Calculated properties

r2SCAN predicts that cubic lanthanum monoantimonide (LaSb) [Pm-3m, cubic] (on the lattice of LaAs) has an average nearest-neighbor distance of 3.240 angstrom and an average nearest-neighbor distance at the 8-coordinate Sb site of 3.240 angstrom.
SevenNet-0 (machine-learned potential) predicts that FeIr2Co [Pmmn] (-1% biaxial strain in the (001) plane) has a strain energy per atom of 2.625 meV atom⁻¹ and a mean biaxial stress (tension positive) of -3.392 GPa.
r2SCAN gives Mg2GeTe4 [I-42m] a me* of 0.59 m_e.
EAM (force field) predicts that β1-Cu3Al [Fm-3m, cubic] (+0.75% biaxial strain in the (110) plane) has a strain energy per atom of 1.303 meV atom⁻¹ and a mean biaxial stress (tension positive) of 2.337 GPa.
PBEsol gives Sr2CoPt3Si4 [P-4m2] an atomic volume of 17 Å3/atom.
In experiments on AlN (F-43m), the smallest direct gap is 5.93 eV (film, spectroscopic ellipsometry). DD-RSH-CAM predicts that zinc-blende aluminium nitride (+3% shear strain between [110] and [001]) has a theoretical minimum direct band gap of 6.163 eV.
HSE06 gives CsSbSeTe [R3m] a me* of 0.17 m_e.
In experiments on ZnTiO3 (R-3), the band gap is 3.06 eV. DD-RSH-CAM predicts that ilmenite-type zinc metatitanate [R-3, rhombohedral] has a theoretical minimum direct band gap of 6.017 eV.
HSEsol gives hexagonal CeZnIn [P63/mmc, hexagonal] (remark: doubtful: the run may have ended in a false, metastable or unconverged electronic or spin state) a N(E) within ~0.2 eV of EF of 0.523 states/eV per atom, a spin polarization near the Fermi level of 28.94 % and a largest local magnetic moment (spin contribution) of 1.088 μB.
r2SCAN+D3(BJ) gives monoclinic Au2ClF3 [C2, monoclinic] (C2 order with 38% unlike pairs) (remark: doubtful: it includes the strain energy of another functional's geometry) a ΔEf of -0.8 eV atom⁻¹.
PBEsol gives cubic Mg2RuH6 [Fm-3m, cubic] (-1% uniaxial strain along [111]) an atomic volume of 8 Å3/atom.
HSE06 predicts that monoclinic HfTiVTa2C5 [Pm, monoclinic] (+1.6% biaxial strain in the (001) plane) has a theoretical VBM–CBM gap of 0.0 eV.
r2SCAN+D3(BJ) predicts that GeBiTe3 [P-31m] has a theoretical VBM–CBM gap of 0.5 eV.
SevenNet-0 (machine-learned potential) predicts that tetragonal TiVSi [P4/nmm, tetragonal] (on the lattice of HfVSi) has a bulk modulus B0 of 100 GPa.
SevenNet-l3i5 (machine-learned potential) predicts that rhombohedral Al7As4Sb3 [R3, rhombohedral] has an atomic volume of 27 Å3/atom.
PBEsol gives monoclinic CeBiO2Te [P21/m, monoclinic] a ΔEf of -1.9 eV atom⁻¹.
PET-OMat-S (machine-learned potential) gives trigonal Zr3NbAl2C2 [P3m1, trigonal] (+2% biaxial strain in the (0001) plane) a strain energy per atom of 11.47 meV atom⁻¹ and a mean biaxial stress (tension positive) of 5.296 GPa.
HSE06 gives MoTaS4 [P-6m2] a theoretical VBM–CBM gap of 0.0 eV.
LDA gives monoclinic Y3Sc2SiTe5 [C2/m, monoclinic] (+1.6% biaxial strain in the (010) plane, other dimensions held) a N(E) within ~0.4 eV of EF of 0.335 states/eV per atom.
LAK predicts that trigonal Sn3P2Se6 [P-3, trigonal] (remark: doubtful: the gap is so narrow that the bands may be inverted) has a me* of 0.38 m_e.
optB88-vdW gives orthorhombic Ti2Cu3Ga [Cmmm, orthorhombic] a N(E) within ~0.2 eV of EF of 1.007 states/eV per atom, a spin polarization near the Fermi level of 14.74 % and a largest local magnetic moment (spin contribution) of 0.629 μB.
HSE06 gives cubic ScAlBr6 [Fm-3m, cubic] a mass density of 3.387 g cm⁻³, an average nearest-neighbor distance of 2.511 angstrom, an a-axis lattice constant of 10.26 angstrom and an average nearest-neighbor distance at the 6-coordinate Al site of 2.493 angstrom.
HSE06 predicts that hexagonal SrAuBi [P63/mmc, hexagonal] (on the lattice of CaAuBi) has a theoretical VBM–CBM gap of 0.0 eV.
r2SCAN predicts that monoclinic HfSiGe2O8 [C2/m, monoclinic] has a bulk modulus B0 of 256 GPa.
r2SCAN gives ScTi2AsO6 [R3] a mass density of 4.333 g cm⁻³, an average nearest-neighbor distance of 1.918 angstrom, an a-axis lattice constant of 5.370 angstrom, a c-axis length of 14.35 angstrom and an average nearest-neighbor distance at the 6-coordinate As site of 2.223 angstrom.
rVV10 gives orthorhombic Ba2AgPd3Zn4 [C222, orthorhombic] a N(E) within ~0.2 eV of EF of 0.496 states/eV per atom.
LAK gives Co2AgSn4 [R-3m] (remark: doubtful: it includes the strain energy of another functional's geometry) a ΔEf of 0.3 eV atom⁻¹.
mBEEF predicts that monoclinic Pd3TaTeSe7 [Pm, monoclinic] (+1.2% uniaxial strain along [001]) has a N(E) within ~0.4 eV of EF of 0.360 states/eV per atom.
HSE06 gives tetragonal RbCO [I4/mmm, tetragonal] a theoretical VBM–CBM gap of 3.6 eV.
Experiment gives unstrained BaAl2O4 (P6322) a volume of 14.82 Å³/atom (diffraction). HSE06 gives hexagonal barium monoaluminate (BaAl2O4) [P6322, hexagonal] (+1.2% uniaxial strain along [0001]) an atomic volume of 15 Å3/atom.
HSE06 predicts that Ca3In2As4 [C2/m] has a theoretical minimum direct band gap of 1.055 eV and a hole eff. mass (directional harmonic avg.) of 0.533 m_e.
r2SCAN gives tetragonal HfPd9Si2 [P4/mmm, tetragonal] a mass density of 11.20 g cm⁻³, an average nearest-neighbor distance of 2.719 angstrom, an a-axis lattice constant of 3.903 angstrom, a c-axis length of 11.60 angstrom and an average nearest-neighbor distance at the 12-coordinate Si site of 2.731 angstrom.